Computed values

formula, space group, system, measured, functional, remark, result
ordered Ba0.25Sr0.75ClBr, "I4mm, tetragonal", -, -, r2SCAN, -, density 3.695 g/cm³; mean nearest-neighbour (NN) spacing 3.119 angstrom; lattice parameter along the a axis 7.295 angstrom; cell parameter along the c axis 14.55 angstrom; mean Sr–neighbor distance (8 nearest neighbors) 3.136 angstrom; mean Ba–neighbor distance (8 nearest neighbors) 3.221 angstrom
CuAlSO, "P2/m, monoclinic", -, -, r2SCAN, -, density 4.383 g/cm³; mean nearest-neighbour (NN) spacing 2.030 angstrom; lattice parameter along the a axis 5.331 angstrom; unit-cell parameter b 3.152 angstrom; cell parameter along the c axis 6.282 angstrom; angle β between the conventional lattice vectors a and c 95.91 deg
BaPdZnAs2, "I-4m2, tetragonal", -, -, r2SCAN, -, density 6.832 g/cm³; mean nearest-neighbour (NN) spacing 2.725 angstrom; lattice parameter along the a axis 4.237 angstrom; cell parameter along the c axis 12.43 angstrom; ⟨d⟩ from the Pd site to its 4 NNs 2.546 angstrom
ordered Na1.25Li0.75O, "P-43m, cubic", -, -, PBEsol, -, density 2.275 g/cm³; mean nearest-neighbour (NN) spacing 2.259 angstrom; lattice parameter along the a axis 5.263 angstrom; mean Li–neighbor distance (4 nearest neighbors) 2.259 angstrom; mean Na–neighbor distance (4 nearest neighbors) 2.292 angstrom
Hf2Zr4B3C, "C2, monoclinic", -, -, r2SCAN, -, density 7.686 g/cm³; mean nearest-neighbour (NN) spacing 2.348 angstrom; lattice parameter along the a axis 5.890 angstrom; unit-cell parameter b 10.15 angstrom; cell parameter along the c axis 5.881 angstrom; angle β between the conventional lattice vectors a and c 109.6 deg
LaCrO3, "R-3c, rhombohedral", -, "a = 5.53, c = 13.354 Å (diffraction); LaCrO3 (perovskite, Pnma): density = 6.773 g/cm³ (from unit-cell volume)", r2SCAN, not the ground state, density 6.733 g/cm³; mean nearest-neighbour (NN) spacing 2.066 angstrom; lattice parameter along the a axis 5.544 angstrom; cell parameter along the c axis 13.28 angstrom; mean Cr–neighbor distance (6 nearest neighbors) 1.979 angstrom
InB3N4, P-43m, -, -, r2SCAN, -, density 5.228 g/cm³; mean nearest-neighbour (NN) spacing 1.711 angstrom; lattice parameter along the a axis 4.012 angstrom; mean B–neighbor distance (4 nearest neighbors) 1.674 angstrom; mean In–neighbor distance (4 nearest neighbors) 1.969 angstrom
ordered Cd0.75Hg0.25Pt, "I4/mmm, tetragonal", -, -, r2SCAN, -, density 15.95 g/cm³; mean nearest-neighbour (NN) spacing 2.853 angstrom; lattice parameter along the a axis 4.209 angstrom; cell parameter along the c axis 15.49 angstrom; ⟨d⟩ from the Hg site to its 12 NNs 2.906 angstrom
Ba2Sr3LaCa6, I4mm, -, -, r2SCAN, -, density 2.586 g/cm³; mean nearest-neighbour (NN) spacing 3.938 angstrom; lattice parameter along the a axis 6.363 angstrom; cell parameter along the c axis 29.08 angstrom; mean Sr–neighbor distance (14 nearest neighbors) 4.235 angstrom; mean La–neighbor distance (14 nearest neighbors) 4.140 angstrom
Sn4Zn2SeTe5, P3m1, -, -, PBEsol, -, density 6.689 g/cm³; mean nearest-neighbour (NN) spacing 2.943 angstrom; lattice parameter along the a axis 4.264 angstrom; cell parameter along the c axis 20.85 angstrom; ⟨d⟩ from the Zn site to its 6 NNs 2.864 angstrom
In7NSb6, R3m, -, -, r2SCAN, -, density 5.674 g/cm³; mean nearest-neighbour (NN) spacing 2.691 angstrom; lattice parameter along the a axis 4.505 angstrom; cell parameter along the c axis 77.35 angstrom; ⟨d⟩ from the Sb site to its 4 NNs 2.808 angstrom
Mg5HgS2Se2Te2, "P1, triclinic", -, -, HSE06, -, density 3.992 g/cm³; mean nearest-neighbour (NN) spacing 2.541 angstrom; lattice parameter along the a axis 7.394 angstrom; unit-cell parameter b 7.396 angstrom; cell parameter along the c axis 7.418 angstrom; ⟨d⟩ from the Hg site to its 4 NNs 2.683 angstrom
ordered Rb0.5K0.5Sr0.75Ca0.25As, "Fmm2, orthorhombic", -, -, r2SCAN, -, density 3.107 g/cm³; mean nearest-neighbour (NN) spacing 3.142 angstrom; lattice parameter along the a axis 10.78 angstrom; unit-cell parameter b 10.78 angstrom; cell parameter along the c axis 15.67 angstrom; average first-shell bond length around the As site 3.242 angstrom
HfAuIn, "F-43m, cubic", "(001) biaxial strain, ε = +1%", -, r2SCAN, -, density 12.17 g/cm³; mean nearest-neighbour (NN) spacing 2.790 angstrom; minimum first-shell coordination distance d_min of Au 2.790 angstrom; longest Au–neighbour distance in the first coordination sphere 2.790 angstrom; strain along the (001) plane normal -0.991 %
MoCu3, Fm-3m, -, -, PBEsol, -, density 9.579 g/cm³; mean nearest-neighbour (NN) spacing 2.527 angstrom; lattice parameter along the a axis 5.835 angstrom; ⟨d⟩ from the Cu site to its 12 NNs 2.657 angstrom
MgIrAgAl, "F-43m, cubic", -, -, r2SCAN, -, density 9.618 g/cm³; mean nearest-neighbour (NN) spacing 2.701 angstrom; lattice parameter along the a axis 6.237 angstrom; ⟨d⟩ from the Ag site to its 8 NNs 2.701 angstrom
ordered ZrS1.5Se0.5, "Pm, monoclinic", -, -, r2SCAN+D3(BJ), -, density 4.256 g/cm³; mean nearest-neighbour (NN) spacing 2.558 angstrom; lattice parameter along the a axis 6.219 angstrom; unit-cell parameter b 3.595 angstrom; cell parameter along the c axis 6.566 angstrom; angle β between the conventional lattice vectors a and c 108.1 deg
B3As2N, "P3m1, trigonal", -, -, PBEsol, -, density 4.886 g/cm³; mean nearest-neighbour (NN) spacing 1.826 angstrom; lattice parameter along the a axis 3.163 angstrom; cell parameter along the c axis 7.700 angstrom; ⟨d⟩ from the N site to its 4 NNs 1.808 angstrom
Pb4Se3Te, R3m, -, -, r2SCAN, -, density 6.201 g/cm³; mean nearest-neighbour (NN) spacing 2.890 angstrom; lattice parameter along the a axis 4.238 angstrom; cell parameter along the c axis 61.63 angstrom; ⟨d⟩ from the Pb site to its 4 NNs 3.068 angstrom
W2Ta3, "C2/m, monoclinic", -, -, r2SCAN, -, density 17.76 g/cm³; mean nearest-neighbour (NN) spacing 2.773 angstrom; lattice parameter along the a axis 13.36 angstrom; unit-cell parameter b 4.544 angstrom; cell parameter along the c axis 2.837 angstrom; angle β between the conventional lattice vectors a and c 98.64 deg
Cu, "Fm-3m, cubic", -2% [001] uniaxial strain, "unstrained Cu (fcc, Fm-3m): density = 8.94 g/cm³", r2SCAN, -, density 9.249 g/cm³; mean nearest-neighbour (NN) spacing 2.515 angstrom; minimum first-shell coordination distance d_min of Cu 2.515 angstrom; longest Cu–neighbour distance in the first coordination sphere 2.552 angstrom; mean transverse strain ε_trans 0.920 %
SrZnOS, "P6_3mc, hexagonal", -, a = 3.904 Å (X-ray diffraction), r2SCAN, -, density 4.335 g/cm³; mean nearest-neighbour (NN) spacing 2.149 angstrom; lattice parameter along the a axis 3.914 angstrom; cell parameter along the c axis 11.61 angstrom
HfSnO4, "P-42_1m, tetragonal", superlattice with 2/2 periodicity, -, r2SCAN, -, density 8.126 g/cm³; mean nearest-neighbour (NN) spacing 2.065 angstrom; lattice parameter along the a axis 4.792 angstrom; cell parameter along the c axis 6.427 angstrom; mean Sn–neighbor distance (6 nearest neighbors) 2.074 angstrom; mean Hf–neighbor distance (6 nearest neighbors) 2.079 angstrom
Fr2CuAgS3O, Cm, -, -, HSE06, -, density 4.340 g/cm³; mean nearest-neighbour (NN) spacing 2.339 angstrom; lattice parameter along the a axis 13.87 angstrom; unit-cell parameter b 6.143 angstrom; cell parameter along the c axis 6.572 angstrom; angle β between the conventional lattice vectors a and c 94.20 deg